Computed values

| Crystal | Space group | Case | Functional | Volume [Å3/atom] | expt. |
|---|---|---|---|---|---|
| ReVTa | Imma, #74 | [001] axis strained uniaxially by +2% | PET-MAD-S 1.6 (machine-learned potential) | 16 | - |
| ordered CdSe$_{0.25}$Te$_{0.75}$ | Pmm2, #25 | (100)-plane biaxial strain: -3% | PET-OMat-S+D3(BJ) (machine-learned potential) | 32 | - |
| Ge$_2$Sb$_2$S$_5$ | Cm, #8 | (001)-plane biaxial strain: +2% | MACE-MPA-0 (machine-learned potential) | 26 | - |
| Pb2SnNbO6 | P4/mmm | - | PBEsol | 14 | - |
| Sn$_2$AuCu$_2$In | I4mm, #107 | - | PBEsol | 19 | - |
| PtPF | P3m1 | at 2 GPa | optB88-vdW | 16 | - |
| SbNiO3 | R-3c | - | PBEsol | 11 | - |
| FeCr$_3$O$_6$ | R3, #146 | - | MACE-MPA-0 (machine-learned potential) | 10 | - |
| MoAgO$_3$ | Pm$\bar{3}$m, #221 | - | PBEsol | 12 | - |
| full-Heusler AlFe$_2$Nb | Fm$\bar{3}$m, #225 | (001)-plane biaxial strain: +1.5% | PBE | 13 | - |
| LiNbOH3 | P-1 | - | SevenNet-l3i5 (machine-learned potential) | 11 | - |
| Sn$_2$Cu$_3$Ag$_3$ | P$\bar{6}$m2, #187 | [1$\bar{1}$00] axis strained uniaxially by -1.2% | MACE-MPA-0 (machine-learned potential) | 17 | - |
| AlBaBO$_3$F$_2$ | P$\bar{6}$2c, #190 | - | PET-OMAD-S (machine-learned potential) | 12 | AlBaBO3F2 (P63/m): volume = 12.12 Å³/atom (diffraction) |
| MoFeCa$_2$Sb$_4$ | P$\bar{4}$m2, #115 | at a pressure of 6 GPa | CHGNet 0.3.0 (machine-learned potential) | 22 | - |
| GeSi3 | P3m1 | +1.2% biaxial strain in the (0001) plane | PBE | 22 | - |
| B1 beryllium telluride | - | - | SCAN | 19 | - |
| LiNbCl6 | R-3 | -1.6% uniaxial strain along [0001] | PET-OMat-S (machine-learned potential) | 26 | - |
| willemite-II Si3N4 | I-43d | - | SevenNet-0 (machine-learned potential) | 10 | Si3N4 (P63/m): volume = 10.40 Å³/atom (295 K, diffraction) |
| ZnSnPBi | Pmm2, #25 | - | PBE | 29 | - |
| Al$_2$InAs$_3$ | P3m1, #156 | (0001)-plane biaxial strain: -2% | PBEsol | 24 | - |
| alpha-moly disilicide | - | - | PBEsol | 13 | volume = 13.42 Å³/atom (diffraction) |
| YPaO4 | I41/amd | +3% biaxial strain in the (001) plane | r2SCAN | 13 | - |
| ordered Sn$_{0.1}$Ge$_{0.6}$Si$_{0.3}$ | Cm, #8 | - | PBEsol | 23 | - |
| ordered HgSe$_{0.8}$Te$_{0.2}$ | I$\bar{4}$m2, #119 | - | revPBE+D3(BJ) | 30 | - |